DFT results

At the DFT-PBEsol level, hexagonal Cu2Pt3Sr (space group P6/mmm) shows a volume of 17.1 Å^3/atom.
At the DFT-PBEsol level, InGaAl2N4 (space group Amm2) (-1% biaxial strain in the (001) plane) shows a calculated VBM–CBM gap of 1.63 eV.
According to r²SCAN+D3(BJ), In2SeS (space group P2/m) has an orientationally averaged effective hole mass (harmonic average) of 0.274 m₀, a frequency of the highest optical mode at Γ in the computed cell of 295.2 cm⁻¹ and a ΔH_mix relative to InS (R-3m) and InSe (R-3m) of 2.668 meV per atom.
According to AM05, rhombohedral LaScSe2 (space group R-3m) has a N(E) within ~0.2 eV of E_F of 0.561 states/eV per atom and an average v_F of 5.680 10⁵ m/s.
According to PET-OMAD-S (machine-learned potential), tetragonal AlIn4PSb4 (space group I-4m2) has an elastic stiffness constant C44 of 29.39 GPa, a Hill-averaged Poisson ratio of 0.291, a Vickers hardness (empirical model) of 3.349 GPa, a polycrystalline P-wave velocity of 3.768 km/s, a polycrystalline transverse sound velocity of 2.045 km/s and an elastic-constant Debye temperature T_D of 215.2 K.
At the DFT-PBEsol level, CdCl2 (space group I-42d) shows a volume of 29.6 Å^3/atom. In experiments on CdCl2 (R-3m), the volume is 24.94 Å³/atom (diffraction).
According to DFT-PBEsol, monoclinic Hg4Mg2SeTe5 (space group Cm) has a polycrystalline transverse sound velocity of 1.408 km/s and an elastic-constant Debye temperature T_D of 147.2 K.
According to PBEsol+DMFT, tetragonal B2LaORh2 (space group I4/mmm) has a calculated VBM–CBM gap of 0.00 eV.